DFT results

Calculations on ordered ZrSTe0.5Se0.5 (P3m1) with optB88-vdW yield a volume of 25.6 Å³ per atom.
With PET-MAD-S 1.6+D3(BJ) (machine-learned potential), we obtain for TiO2-II (Pbcn) (+1% biaxial strain in the (010) plane) a volume of 10.2 Å³ per atom. As measured, unstrained TiO2 (P42/mnm) has a volume of 10.39 Å³/atom (diffraction).